{"compound": "K2SnTe3", "space_group": "No. 64", "system": "-1.5% (010) biaxial strain", "method": "DFT-PBE", "calculated band-gap energy [eV]": 1.0}
{"compound": "ZrW5N6", "space_group": "No. 12", "method": "PW91", "density of states within about 0.4 eV of the Fermi energy [states/eV per atom]": 0.427}
{"compound": "NbNO5", "space_group": "No. 129", "method": "HSE06@PBE", "calculated band-gap energy [eV]": 4.1}
{"compound": "shandite-type Ni3Pb2Se2", "system": "+0.75% (10-10) biaxial strain", "method": "MACE-MPA-0 (machine-learned potential)", "V/N [Å3/atom]": 20, "lab value": "unstrained Ni3Pb2Se2 (R-3m): volume 18.59 Å³/atom (diffraction)"}
{"compound": "ordered ZnS0.5Te0.5", "space_group": "No. 160", "system": "-1.6% (0001) biaxial strain", "method": "DFT-PBEsol", "remark": "without LO-TO splitting", "highest phonon wavenumber at q = 0 (without LO–TO splitting) [1/cm]": 302}
{"compound": "AlInO3", "space_group": "No. 167", "system": "in the ScInO3 lattice", "method": "DFT-PBE", "hole effective mass (harmonic mean over directions) [m₀]": 0.487}
{"compound": "Ga5As4Sb", "space_group": "Cm", "method": "GFN1-xTB (tight binding)", "G_VRH [GPa]": 27.87, "Young's modulus (Voigt–Reuss–Hill average) [GPa]": 71.67, "Poisson's ratio (Voigt–Reuss–Hill average)": 0.286, "Vickers hardness HV from an empirical formula [GPa]": 4.209, "longitudinal sound velocity vl (polycrystalline) [km s⁻¹]": 4.261, "transverse sound velocity vt of the polycrystalline aggregate [km s⁻¹]": 2.334}
{"compound": "Ru2CoNi", "space_group": "No. 123", "system": "in the Fe2CoNi lattice", "method": "DFT-PBE", "density of states within about 0.2 eV of the Fermi energy [states/eV per atom]": 1.446, "spin polarization ratio near the Fermi energy [%]": -41.31, "highest spin magnetic moment among all atomic sites [Bohr magnetons]": 1.407}
{"compound": "4H hexagonal silver", "method": "DFT-PBE", "density of states at the Fermi level [states/eV per atom]": 0.262}
{"compound": "bcc tungsten", "method": "SCAN", "V/N [Å3/atom]": 16, "lab value": "volume 15.85 Å³/atom (298 K, diffraction)"}
{"compound": "CaMn2PAs", "space_group": "No. 156", "system": "at p = 2 GPa", "method": "DFT-PBEsol", "magnetization M [μB/atom]": 0.0}
{"compound": "HfZrNbN3", "space_group": "No. 44", "system": "-0.8% (001) biaxial strain", "method": "DFT-PBE", "V/N [Å3/atom]": 11}
{"compound": "PtNiRuSi6", "space_group": "Imm2", "method": "PET-OMat-S (machine-learned potential)", "remark": "without LO-TO splitting", "highest phonon wavenumber at q = 0 (without LO–TO splitting) [1/cm]": 377}
{"compound": "Cu3SbS3", "space_group": "No. 161", "method": "DFT-PBE", "calculated lowest direct bandgap [eV]": 1.225, "lab value": "Cu3SbS3 (I-43m): band gap 1.0 eV (approximate)"}
{"compound": "MgLaLuO4", "space_group": "No. 107", "method": "MACE-MPA-0 (machine-learned potential)", "remark": "without LO-TO splitting", "highest phonon wavenumber at q = 0 (without LO–TO splitting) [1/cm]": 761}
{"compound": "ordered Ga0.75Al0.25N", "space_group": "No. 156", "system": "+1.2% shear deformation between [0001] and [1-100]", "method": "DFT-PBEsol", "E_strained − E_unstrained [meV/atom]": 0.468, "shear stress component [GPa]": 1.133}
{"compound": "tin monoxide", "space_group": "No. 36", "system": "at p = 6 GPa", "method": "DFT (LDA)", "remark": "doubtful", "CBM effective mass [m₀]": 0.19}
{"compound": "ZrMoSe2Te2", "system": "sheet, on the lattice of ZrVSe2Te2", "method": "DFT-PBEsol", "density of states within about 0.2 eV of the Fermi energy [states/eV per atom]": 0.660}
{"compound": "Ge4SeS3", "space_group": "Pm", "method": "DFT-r2SCAN", "remark": "doubtful: it includes the strain energy of another functional's geometry", "formation enthalpy [eV per atom]": -0.2}
{"compound": "NiTi2", "space_group": "No. 225", "method": "DFT-PBEsol", "remark": "without LO-TO splitting", "highest phonon wavenumber at q = 0 (without LO–TO splitting) [1/cm]": 260}
{"compound": "rock salt zirconium nitride", "space_group": "No. 225", "method": "DFT-PBE", "remark": "without LO-TO splitting", "highest phonon wavenumber at q = 0 (without LO–TO splitting) [1/cm]": 480}
{"compound": "LiMg2Pt", "space_group": "Fm-3m", "system": "+1% biaxial strain in the (001) plane", "method": "DFT-r2SCAN", "lowest zone-center optical phonon frequency (negative if imaginary) [1/cm]": 155.6}
{"compound": "Mg3S2Te", "space_group": "No. 156", "method": "SevenNet-0 (machine-learned potential)", "stiffness matrix element C44 [GPa]": 14.40, "Poisson's ratio (Voigt–Reuss–Hill average)": 0.328, "longitudinal sound velocity vl (polycrystalline) [km s⁻¹]": 4.848, "transverse sound velocity vt of the polycrystalline aggregate [km s⁻¹]": 2.452, "Debye temperature ΘD from the average sound velocity [K]": 274.4}
{"compound": "Sn4Ge2SeTe5", "space_group": "No. 156", "system": "-1.5% (0001) biaxial strain", "method": "DFT-PBEsol", "V/N [Å3/atom]": 28}
{"compound": "MgO", "space_group": "Fm-3m", "system": "at 5 GPa", "method": "rigid-ion Morse (force field)", "V/N [Å3/atom]": 9, "lab value": "MgO (Fm-3m) at ambient pressure: volume 9.28 Å³/atom (77 K, diffraction)"}
{"compound": "rutile SnO2", "space_group": "P42/mnm", "system": "+1% uniaxial strain along [001]", "method": "rigid-ion Morse (force field)", "remark": "without LO-TO splitting", "highest phonon wavenumber at q = 0 (without LO–TO splitting) [1/cm]": 855, "lab value": "unstrained SnO2 (rutile, P42/mnm): highest zone-centre phonon 776 cm⁻¹ (B2g Raman)"}
{"compound": "SnSiN2O", "space_group": "No. 9", "method": "DFT-r2SCAN", "remark": "doubtful", "hole effective mass (harmonic mean over directions) [m₀]": 3.433}
{"compound": "MnFe2Pd3Ni6", "space_group": "No. 6", "system": "ε_[001] = +1.5%, uniaxial", "method": "DFT-PBEsol", "V/N [Å3/atom]": 12}
{"compound": "InGaNSb", "space_group": "No. 156", "method": "PET-OMat-S (machine-learned potential)", "stiffness matrix element C44 [GPa]": 13.75}
{"compound": "Ca2Ti2MnO8", "space_group": "No. 12", "system": "-1% (001) biaxial strain", "method": "PET-OMat-S (machine-learned potential)", "lowest zone-center optical phonon frequency (negative if imaginary) [1/cm]": 99.40}
{"compound": "Pd4Au3Ag2Sn3", "space_group": "P-3m1", "system": "+1.2% biaxial strain in the (11-20) plane", "method": "DFT-r2SCAN", "out-of-plane strain ε⊥ for the (11-20) orientation [%]": -1.453}
{"compound": "h-tungsten trioxide", "space_group": "No. 191", "system": "ε_[0001] = +1.6%, uniaxial", "method": "DFT-PBEsol", "E_strained − E_unstrained [meV/atom]": 6.451, "applied uniaxial stress (σ > 0 for tension) [GPa]": 8.710}